First-principles data

| compound | space group | case | method | remark | result | experiment |
|---|---|---|---|---|---|---|
| Pt<sub>8</sub>Bi<sub>2</sub>Te | P4/mmm | P = 3 GPa | PET-OMAD-S (machine-learned potential) | - | atomic volume 17.8 Å³ per atom | - |
| Hg<sub>4</sub>SSe<sub>3</sub> | P3m1 | - | PET-OMat-S (machine-learned potential) | - | frequency of the lowest Γ-point optical mode (negative values denote imaginary frequencies) 21.45 cm-1 | - |
| HfTi2VSi4 | Pmm2 | - | WC | - | calculated band gap E<sub>g</sub> 0.00 eV | - |
| thulium manganese carbide (Tm2MnC4) | Ibam | - | DFT-PBE | - | length of lattice vector a 7.530 angstrom; unit-cell parameter b 9.370 angstrom; unit-cell edge length c 4.982 angstrom | - |
| thortveitite-type scandium disilicate | - | +2% biaxial (001) strain at constant perpendicular cell length | DFT-PBEsol | - | effective mass of electrons 2.06 m0 | - |
| Ga4As3P | P-43m | - | DFT-PBEsol | - | compression modulus 73 GPa | - |
| MoNbS<sub>2</sub>Se<sub>2</sub> | P-6m2 | - | DFT-PBE | - | mean density of states in a window of roughly ±0.2 eV centred on E<sub>F</sub> 0.465 states/eV per atom | - |
| In2PAs | Pmm2 | - | GFN1-xTB (tight binding) | - | atomic volume 27.2 Å³ per atom | - |
| Sc<sub>2</sub>GaN<sub>3</sub> | I4/mmm | - | PET-OMAD-S (machine-learned potential) | - | compression modulus 204 GPa | - |
| Fe<sub>5</sub>Pd | P-3m1 | - | DFT (r2SCAN) | not the ground state | net magnetization 2.38 Bohr magnetons per atom | - |
| Au | Fm-3m | - | DFT (r2SCAN) | - | atomic volume 17.5 Å³ per atom | volume = 16.96 Å³/atom (diffraction) |
| cubic perovskite PbMoO<sub>3</sub> | Pm-3m | - | DFT-PBEsol | - | VRH Poisson's ratio 0.377; isotropic aggregate V<sub>P</sub> 5.515 km/s; v<sub>t</sub> (polycrystal) 2.454 km/s; Debye temperature (elastic) 354.6 K | - |
| Ga2Al2SbAs3 | Amm2 | +1.5% uniaxial strain along [010] | DFT-PBEsol | - | E<sub>strain</sub> 1.651 meV atom⁻¹; tension-positive uniaxial stress 1.448 GPa | - |
| HfZrSi<sub>2</sub>O<sub>8</sub> | I-4m2 | (001) in-plane biaxial strain of +1.5% | MACE-MPA-0 (machine-learned potential) | - | E<sub>strain</sub> 5.103 meV atom⁻¹; average in-plane stress (tensile positive) 4.668 GPa | - |
| InGa2NAs2 | P3m1 | - | DFT-PBE | - | ρ 5.412 g/cm³; mean nearest-neighbour distance 2.288 angstrom; length of lattice vector a 3.896 angstrom; unit-cell edge length c 9.759 angstrom; average nearest-neighbor distance at the 4-coordinate N site 2.217 angstrom | - |
| LaAlTe<sub>3</sub> | P3m1 | - | B3PW91 | - | calculated direct gap E<sub>g</sub>,dir 1.420 eV | - |